- vacancy-ordered double perovskite cesium hexachlorostannate, +2.4% uniaxial strain along [001]: MACE-MPA-0 (machine-learned potential) volume per atom 35.1 Å³ per atom; vs experiment: unstrained Cs2SnCl6 (Fm-3m): volume = 30.97 Å³/atom (diffraction)
- TiRuNiPt in P4mm: GGA-PBEsol volume per atom 13.5 Å³ per atom
- orthorhombic N2 Nb1 V1 in Pmma, No. 51, +1.5% biaxial strain in the (010) plane: MACE-MPA-0 (machine-learned potential) volume per atom 10.0 Å³ per atom
- HfZrO4 in C2/m, +0.5% biaxial strain in the (010) plane: GGA-PBE volume per atom 11.1 Å³ per atom
- TiO2 in C2/c: GGA-PBEsol volume per atom 16.3 Å³ per atom; vs experiment: TiO2 (P42/mnm): volume = 10.40 Å³/atom (diffraction)
- InAlO3 in R32, +0.75% uniaxial strain along [0001]: GGA-PBEsol volume per atom 10.6 Å³ per atom
- hexagonal nickel selenide: rev-vdW-DF2 volume per atom 15.3 Å³ per atom; vs experiment: volume = 15.55 Å³/atom (diffraction)
- In4Ga2P3As3 in Cm: GGA-PBEsol volume per atom 24.9 Å³ per atom
- Hf4ZrN5 in I4/mmm: GGA-PBEsol volume per atom 11.4 Å³ per atom
- hexagonal Bi1 Co2 P1 in P-6m2, No. 187: LDA volume per atom 14.7 Å³ per atom
- orthorhombic C1 Pb1 Si1 Sn1 in Pmm2, No. 25: GGA-PBEsol volume per atom 22.2 Å³ per atom
- orthorhombic Al8 Ir2 Ni1 Rh1 in C222, No. 21: MACE-MPA-0 (machine-learned potential) volume per atom 15.9 Å³ per atom
- tetragonal Ba1 Ca1 O6 Ti2 in P4mm, No. 99: MACE-MPA-0 (machine-learned potential) volume per atom 12.8 Å³ per atom
- tetragonal Ba2 O6 Ti1 Zr1 in P4/mmm, No. 123, at 6 GPa: CHGNet 0.3.0 (machine-learned potential) volume per atom 13.8 Å³ per atom
- monoclinic Al2 As4 B1 Ga1 in Cm, No. 8, +2.4% uniaxial strain along [100]: SevenNet-l3i5+D3(BJ) (machine-learned potential) volume per atom 20.5 Å³ per atom
- orthorhombic ordered Ge<sub>0.5</sub>Si<sub>0.5</sub>O<sub>2</sub> in Cmmm, No. 65, +2% uniaxial strain along [100]: GGA-PBEsol volume per atom 8.8 Å³ per atom
- TlFeO3 in R-3c, -3% biaxial strain in the (10-10) plane: MACE-MPA-0 (machine-learned potential) volume per atom 12.1 Å³ per atom; vs experiment: unstrained TlFeO3 (Pnma): volume = 11.28 Å³/atom (diffraction)
- C36 TiCo<sub>2</sub> in P6<sub>3</sub>/mmc, No. 194, +2% uniaxial strain along [0001]: GGA-PBEsol volume per atom 11.9 Å³ per atom; vs experiment: unstrained TiCo2 (Fd-3m): volume = 12.55 Å³/atom (diffraction)
- tetragonal Cs2 Ge1 I6 Sn1 in P4/m, No. 83, -3% uniaxial strain along [100]: GGA-PBEsol volume per atom 42.4 Å³ per atom
- tetragonal Co2 Ni3 Si10 in I4/mmm, No. 139, -4.5% biaxial strain in the (001) plane: PET-OMat-S (machine-learned potential) volume per atom 12.7 Å³ per atom
- trigonal B1 C2 Ta1 in P3m1, No. 156: PET-OMat-S (machine-learned potential) volume per atom 10.5 Å³ per atom
- tetragonal ordered RbBr<sub>0.5</sub>I<sub>0.5</sub> in P4/mmm, No. 123: GGA-PBE volume per atom 48.2 Å³ per atom
- B2 MgLi in Pm-3m, No. 221: GGA-PBE volume per atom 20.1 Å³ per atom
- monoclinic Ag1 Cu1 Pd1 Sn1 in Pm, No. 6, +1.2% biaxial strain in the (100) plane: SevenNet-0 (machine-learned potential) volume per atom 16.9 Å³ per atom